Calculated properties

At the r2SCAN+rVV10 level, Ba2Bi2Te5 (P-3m1) (on the lattice of Pb2Bi2Te5) (remark: without LO-TO splitting) shows a top zone-centre optical mode of 134 cm-1.
At the HSE06+D3(BJ) level, barium hafnium sulfide (P6₃/mmc, no. 194) shows a calculated minimum direct band gap of 0.933 eV.
At the GLLB-SC level, Pb5ZnS5Se (P2) (remark: doubtful) shows an average electron effective mass of 0.32 m0.
According to GGA-PBEsol, Sn₂SiGeO₈ (Cmmm, no. 65) (external pressure of 4 GPa) has an average volume per atom of 10.2 Å³/atom.
According to HSE06@PBE, ZnTe (F-43m) (-1.5% biaxial strain in the (001) plane, other dimensions held) has a calculated minimum direct band gap of 2.052 eV. Experimentally, unstrained ZnTe (F-43m) has a band gap of 2.39 eV (2 K).
According to MACE-MPA-0+D3(BJ) (machine-learned potential), gallium orthovanadate (Cmmm, no. 65) has a B0 of 190 GPa.
At the GGA-PBE level, Pb₂SiC (Pmm2, no. 25) shows a mass density of 7.719 g/cm3, a mean NN distance of 2.249 Å, a unit cell dimension a of 3.177 Å, a length of lattice vector b of 3.584 Å, a unit-cell edge length c of 8.589 Å and a Pb-site bond distance averaged over the first neighbor shell of 2.838 Å.
According to GGA-PBEsol, GaAgCs₂Cl₆ (P4/mmm, no. 123) (external pressure of 3 GPa) has a unit cell dimension a of 4.950 Å, a unit-cell edge length c of 9.997 Å, a mass density of 4.448 g/cm3, a mean NN distance of 2.610 Å, a d_min(Ag–first shell) of 2.475 Å and a maximum distance from Ag to its first-shell neighbors of 2.475 Å.
According to LDA, TaNb2WRu2 (P4mm) (+1.5% biaxial strain in the (110) plane) has a calculated VBM–CBM gap of 0.00 eV.
At the PBE+U level, Rb2CaV4O12 (I-4) shows a maximum local spin moment of 0.000 Bohr magnetons.
According to SCAN, MgZnO2 (P3m1) has a calculated minimum direct band gap of 2.144 eV. In the lab, MgZnO2 (alloy, P63mc) shows a band gap of 4.5 eV (film).
At the GGA-PBEsol level, Ti₂GeO₆ (C222, no. 21) (uniaxial strain ε = +1.2% along [100]) (remark: without LO-TO splitting) shows a top zone-centre optical mode of 994 cm-1.
According to r²SCAN, wurtzite CdS (P63mc) (remark: without LO-TO splitting) has a top zone-centre optical mode of 297 cm-1. Experimentally, CdS (F-43m) has a highest zone-centre phonon of 246 cm⁻¹ (film, 4.1 nm, 100 K, in situ resonant Raman).
At the r²SCAN level, alpha-caesium tin iodide (Pm3̄m, no. 221) shows a unit cell dimension a of 6.243 Å, a mass density of 4.316 g/cm3, a mean NN distance of 3.380 Å, a d_min(Cs–first shell) of 4.414 Å and a maximum distance from Cs to its first-shell neighbors of 4.414 Å. Experiment gives it a = 6.219 Å (α, cubic perovskite, high-temperature phase, stable above 426 K).
According to MACE-MPA-0 (machine-learned potential), LiLaIn6 (P4/mmm) has a B0 of 37 GPa.
According to LDA, Zn2Al5 (C2/m) has a DOS within ~0.2 eV of EF of 0.373 states/eV per atom.
At the GFN1-xTB (tight binding) level, SiSn (Pmma, no. 51) ((001) plane strained biaxially by +1.5%, remaining dimensions unchanged) shows a lowest optical phonon frequency at Γ (imaginary shown as negative) of 40.79 cm-1.
According to PET-OMat-S (machine-learned potential), HfTiCN (P3m1, no. 156) has a lowest optical phonon frequency at Γ (imaginary shown as negative) of 129.5 cm-1.
According to rev-vdW-DF2, Al₂NaKTe₄ (I422, no. 97) has a B0 of 23 GPa.
At the GGA-PBEsol level, Al₃ScZn₂O₈ (R3̄m, no. 166) shows a B0 of 186 GPa.
According to PET-OMat-S (machine-learned potential), CuMn₃As₂ (P4mm, no. 99) (uniaxial strain ε = +3.6% along [110]) has an average volume per atom of 14.2 Å³/atom.
At the PET-OMat-S (machine-learned potential) level, MgMn4S6 (R-3) (-1.2% biaxial strain in the (0001) plane) shows an average volume per atom of 17.3 Å³/atom.
At the r²SCAN level, fluorite-type Sn₂Pt shows an average volume per atom of 22.6 Å³/atom. As measured, it has a volume of 22.25 Å³/atom (diffraction).
At the SevenNet-l3i5 (machine-learned potential) level, Tl₂Cs₂I₃Cl₃ (R3m, no. 160) (-1% (0001) biaxial strain) shows a strain energy Es of -2.258 meV atom⁻¹ and an average in-plane stress (tensile positive) of -0.002 GPa.